MACE-MPA-0 (machine-learned potential) predicts that HfAgZn (space group P-62m) has a volume of 17.9 Å3/atom.
LDA predicts that MgCd2Y3Cu3 (space group Amm2) has a volume of 19.5 Å3/atom.
vdW-DF gives zincblende Si0.5Ge0.5 a volume of 23.4 Å3/atom.
MACE-MPA-0+D3(BJ) (machine-learned potential) gives BiSb3Ge2O10 (space group P1) a volume of 14.8 Å3/atom.
PBEsol predicts that Fe2S3N (space group Pm) has a volume of 11.6 Å3/atom.
rVV10 gives Ag2RhBr6 (space group P-31m) a volume of 27.2 Å3/atom.
GAM predicts that Ca6Sc2N2Bi3Sb (space group C2) has a volume of 26.4 Å3/atom.
PBEsol gives Al3BP3As (space group Pmm2) a volume of 18.6 Å3/atom.
GFN1-xTB (tight binding) predicts that GaAlIn3BP6 (space group Cm) has a volume of 22.1 Å3/atom.
r2SCAN predicts that Y3RuAl3Sn2 (space group P-62m) has a volume of 22.0 Å3/atom.
HSE06 predicts that SrCaIrAuIn4 (space group P1) has a volume of 24.1 Å3/atom.
MACE-MPA-0 (machine-learned potential) predicts that Fe6Al2GaB6 (space group C2/m) has a volume of 8.8 Å3/atom.
PBEsol predicts that Rh2ZnIn5 (space group P42/m) has a volume of 21.0 Å3/atom.
In experiments on AuIn2 (Fm-3m), the volume is 22.91 Å³/atom (diffraction). PET-OMat-S (machine-learned potential) predicts that AuIn2 (space group Fm-3m) has a volume of 24.5 Å3/atom.
PET-OMAD-S (machine-learned potential) gives ordered MgAl0.5Ga1.5S2Se2 (space group P1) a volume of 23.3 Å3/atom.
r2SCAN gives Sr6N2BiSb (space group Fm-3m) a volume of 28.3 Å3/atom.
r2SCAN predicts that Ta2Mo2C3 (space group C2/m) has a volume of 11.9 Å3/atom.
PBEsol predicts that Ca3NiMnO6 (space group R-3c) (remark: not the ground state) has a volume of 11.2 Å3/atom.
PET-OMat-S (machine-learned potential) gives Ni3Cu2Al5 (space group Cmmm) a volume of 12.5 Å3/atom.
r2SCAN predicts that zeta-Ti4N3 has a volume of 10.7 Å3/atom.
As measured, ZnMoO4 (P-1) has a volume of 14.27 Å³/atom (diffraction). PBEsol gives zinc molybdate (ZnMoO4) (space group P2/c) a volume of 10.8 Å3/atom.
SevenNet-l3i5 (machine-learned potential) gives Pt8Ag (space group P-31m) a volume of 15.8 Å3/atom.
Measurements on LaRh2 (Fd-3m) find a volume of 18.49 Å³/atom (diffraction). r2SCAN gives LaRh2 (space group P63/mmc) a volume of 18.8 Å3/atom.
r2SCAN predicts that Nb3CN2 (space group P-62m) has a volume of 11.0 Å3/atom.
r2SCAN predicts that Y4Zn3Ga (space group R-3m) has a volume of 22.7 Å3/atom.
SOGGA gives RbGaH (space group C2/m) a volume of 23.1 Å3/atom.
SevenNet-0 (machine-learned potential) gives SrMoF6 (space group I4/m) a volume of 21.4 Å3/atom.
r2SCAN predicts that Mg4AgCu (space group I422) has a volume of 19.1 Å3/atom.
rigid-ion Morse (force field) gives CaMgTi2O6 (space group Pmn21) a volume of 10.7 Å3/atom.
HSE06 gives Ni6CuAgAl4 (space group I4/mmm) a volume of 12.0 Å3/atom.
r2SCAN+D3(BJ) gives KNa2P (space group Pmmn) a volume of 26.8 Å3/atom.
MACE-MPA-0 (machine-learned potential) gives Zr4Ta2Si3C2 (space group C2) a volume of 16.9 Å3/atom.